Calculated properties

NbPbC2 (P-3m1) by r2SCAN meta-GGA (remark: doubtful: it includes the strain energy of another functional's geometry) → formation energy 0.63 eV per atom
Er3Co3Bi4 (I-43d) by DFT (PBE) → lattice constant a 9.674 Å
CoO2, sheet, +0.8% uniaxial strain in its plane, at right angles to a shortest lattice vector by WC → work function 7.75 eV
InB5N5Sb (P3m1) by r²SCAN+rVV10 → density of states within about 0.4 eV of the Fermi level 0.181 states/eV per atom
ordered Mg0.75Zn0.25O (Pm-3m), +2.4% uniaxial strain along [111], other dimensions held by DFT (PBEsol) → static dielectric constant 14.0
MgS2 (R-3m), +4.5% shear strain between [0001] and [1-100] by DFT (PBEsol) (remark: doubtful) → mean electronic relative permittivity 6.290, long-wavelength refractive index (mean over directions) 2.508
WMoS2Se2 (P-6m2) by MACE-MPA-0+D3(BJ) (machine-learned potential) → volume 19.2 Å³ per atom
chalcopyrite AgInSe2 (I-42d) by PBE+D3(BJ) → volume 27.9 Å³ per atom [experiment: volume 27.27 Å³/atom (diffraction)]
RuRhCo2Al4 (Pmm2), +1% uniaxial strain along [001] by DFT (PBEsol) → volume 12.3 Å³ per atom
CsVBr3 (P6_3/mmc), spins ferromagnetic by PW91 → net magnetic moment 0.45 μB per atom
RuGe (F-43m) by PET-OMat-S (machine-learned potential) → energy relative to the P213 structure 797.2 meV/atom
GeSi5N8 (Pm), -1.5% biaxial strain in the (001) plane by PET-OMat-S (machine-learned potential) → volume 10.7 Å³ per atom
CdCO3 (R-3c), on the lattice of MgCO3 by DFT (PBEsol) → computed smallest direct gap 4.315 eV
CoAu2Cu3 (P2/m), +1% biaxial strain in the (001) plane by EAM (force field) → volume 13.7 Å³ per atom
α-WP2 by DFT (PBEsol) → density of states within about 0.2 eV of the Fermi level 0.270 states/eV per atom, Drude plasma energy (mean over directions) 2.848 eV, resistivity times mean free path, ρλ (mean over directions) 27.46 10⁻¹⁶ Ω m²
TlGaTe2, two-dimensional structure, +0.75% uniaxial strain in its plane, at right angles to a shortest lattice vector by HSE06@PBE → computed band gap 1.25 eV